DFT results

| crystal | space group | system | theory | remark | result | experiment |
|---|---|---|---|---|---|---|
| cubic MoNbTaW (110) | No. 216 | d_slab = 4.5 Å | rMS-RPBEl | - | density of states within about 0.2 eV of the Fermi level 1.364 states/eV per atom | - |
| Hf2Ta3 | C2/m | (001) surface, 14.5 Å film | DFT (LDA) | - | density of states within about 0.2 eV of the Fermi level 1.247 states/eV per atom | - |
| monoclinic CoNi2Pt3 (100) | No. 12 | d_slab = 6.5 Å | DFT (LDA) | - | density of states within about 0.2 eV of the Fermi level 1.595 states/eV per atom; spin polarisation near the Fermi level -65.17 %; largest spin moment on one atom 1.954 μB | - |
| Cu3Au-type Ir3Ti | - | - | DFT-PBEsol | - | density of states within about 0.2 eV of the Fermi level 0.666 states/eV per atom; mean Fermi velocity 4.910 10⁵ m/s | - |
| rock-salt CrN | Fm-3m | - | TM | not the ground state | density of states within about 0.2 eV of the Fermi level 0.884 states/eV per atom; mean Fermi velocity 2.092 10⁵ m/s; spin polarisation near the Fermi level 79.09 %; largest spin moment on one atom 2.637 μB | ordered moment = 2.4 μB (for Cr, in the orthorhombic phase below the Néel point, by neutron diffraction) |
| tetragonal Mo4PtTa5 (101) | No. 123 | d_slab = 12.6 Å | optB88-vdW | doubtful: the cells may differ in a second way, such as a distortion that only some of them made, so their differences needn't come from the stated change | density of states within about 0.2 eV of the Fermi level 0.749 states/eV per atom | - |
| RuPdP | F-43m | (110) surface, 7.8 Å film | DFT-PBEsol | - | density of states within about 0.2 eV of the Fermi level 0.575 states/eV per atom | - |
| CoNi2 | I41/amd | (001) surface, 20.7 Å film | BEEF-vdW | - | density of states within about 0.2 eV of the Fermi level 1.307 states/eV per atom; spin polarisation near the Fermi level -79.26 %; largest spin moment on one atom 1.965 μB | - |
| orthorhombic Bi2Ti (100) | No. 70 | d_slab = 8.6 Å | DFT-PBEsol | - | density of states within about 0.2 eV of the Fermi level 0.820 states/eV per atom | - |
| rhombohedral CoPdRh2Sc4 | No. 166 | - | DFT-r2SCAN | - | density of states within about 0.2 eV of the Fermi level 0.595 states/eV per atom | - |
| rhombohedral GeMnTe3 | No. 148 | 2D form, thickness of 2 layers | mBEEF | - | density of states within about 0.2 eV of the Fermi level 0.427 states/eV per atom; spin polarisation near the Fermi level 99.88 %; largest spin moment on one atom 4.184 μB | - |
| tetragonal Au4NiZn3 | No. 123 | - | AM05 | - | density of states within about 0.2 eV of the Fermi level 0.386 states/eV per atom | - |
| Sr2Pd2Bi3 | - | (100) film, about 11 Å thick (on the ordered crystal's own axes), with Sb for the outermost Bi | TM | - | density of states within about 0.2 eV of the Fermi level 0.304 states/eV per atom | - |
| hexagonal Ir3V (0001) | No. 194 | d_slab = 8.6 Å | BLYP | - | density of states within about 0.2 eV of the Fermi level 0.844 states/eV per atom | - |
| cubic GaIn8Pt3 (111) | No. 221 | d_slab = 11.1 Å | DFT-HSE06 | doubtful | density of states within about 0.2 eV of the Fermi level 0.366 states/eV per atom | - |
| orthorhombic CoNb | No. 62 | - | DFT-r2SCAN | - | density of states within about 0.2 eV of the Fermi level 0.605 states/eV per atom | - |
| monoclinic HfS2Te2Zr | No. 12 | - | rVV10 | - | density of states within about 0.2 eV of the Fermi level 0.152 states/eV per atom; shear modulus (Hill average) 19.41 GPa; Young's modulus (Hill average) 47.99 GPa; Poisson's ratio (Hill average) 0.236 | - |
| Y3Te2Se | I4/mmm | (110) surface, 8.9 Å film | GAM | - | density of states within about 0.2 eV of the Fermi level 0.554 states/eV per atom | - |
| orthorhombic GeNbPt (010) | No. 62 | d_slab = 7.9 Å | DFT-PBEsol | - | density of states within about 0.2 eV of the Fermi level 0.846 states/eV per atom | - |
| NiCu3 | P4/mmm | (110) surface, 3.5 Å film | HISS | doubtful | density of states within about 0.2 eV of the Fermi level 0.251 states/eV per atom | - |
| rhombohedral CaCu2Si (11-20) | No. 166 | d_slab = 6.1 Å | DFT-PBEsol | - | density of states within about 0.2 eV of the Fermi level 0.456 states/eV per atom | - |
| tetragonal MoPd7 (100) | No. 139 | d_slab = 9.7 Å | vdW-DF3-opt2 | - | density of states within about 0.2 eV of the Fermi level 1.062 states/eV per atom | - |
| LaScPt2Zn | I-4m2 | (100) surface, 4.1 Å film | MS-B86bl | - | density of states within about 0.2 eV of the Fermi level 0.803 states/eV per atom | - |
| tetragonal CaIrPtSi2 (100) | No. 129 | d_slab = 6.1 Å | DFT-PBEsol | - | density of states within about 0.2 eV of the Fermi level 0.551 states/eV per atom | - |